Calculated properties

Cu2CdHfSe2Te2 [Fmm2, orthorhombic], +1% (001) biaxial strain
functional: PBEsol
remark: without LO-TO splitting
highest Γ-point phonon frequency: 228 cm-1

AgSO4 [I-4]
functional: PBEsol
remark: without LO-TO splitting
highest Γ-point phonon frequency: 1012 cm-1
experiment: AgSO4 (beta, monoclinic CuSO4-related, P21/c): highest zone-centre phonon = 1184 cm⁻¹ (powder, Raman spectroscopy)

WZnAl2 [I-4m2, tetragonal], +2% biaxial strain parallel to (001), zero out-of-plane strain
functional: r2SCAN
remark: without LO-TO splitting
highest Γ-point phonon frequency: 334 cm-1

MgMoRh2 [P4/mmm, tetragonal]
functional: PET-OMat-S (machine-learned potential)
remark: without LO-TO splitting
highest Γ-point phonon frequency: 291 cm-1

W2Mo2SSe7 [P3m1]
functional: rVV10
remark: without LO-TO splitting
highest Γ-point phonon frequency: 407 cm-1

SrAuP [P-6m2, hexagonal]
functional: PBEsol
remark: without LO-TO splitting
highest Γ-point phonon frequency: 240 cm-1

InTi2C [R3m, rhombohedral], lattice parameters set to MgTi2C values
functional: PET-OMat-S (machine-learned potential)
remark: without LO-TO splitting
highest Γ-point phonon frequency: 631 cm-1

LaYO3 [P-6m2]
functional: r2SCAN
remark: without LO-TO splitting
highest Γ-point phonon frequency: 614 cm-1

cinnabar-type cadmium telluride, +1% [1-100] uniaxial strain
functional: PBEsol
remark: without LO-TO splitting
highest Γ-point phonon frequency: 170 cm-1
experiment: unstrained CdTe (F-43m): highest zone-centre phonon = 141 cm⁻¹ (Raman scattering)

MgBiO3 [R-3, rhombohedral], +1% (10-10) biaxial strain
functional: r2SCAN
remark: without LO-TO splitting
highest Γ-point phonon frequency: 570 cm-1

NiIn2SnBi [P3m1]
functional: PET-OMat-S (machine-learned potential)
remark: without LO-TO splitting
highest Γ-point phonon frequency: 182 cm-1

CsLaSe2O8 [P-3m1, trigonal], lattice parameters set to CsLaS2O8 values
functional: PBEsol
remark: without LO-TO splitting
highest Γ-point phonon frequency: 961 cm-1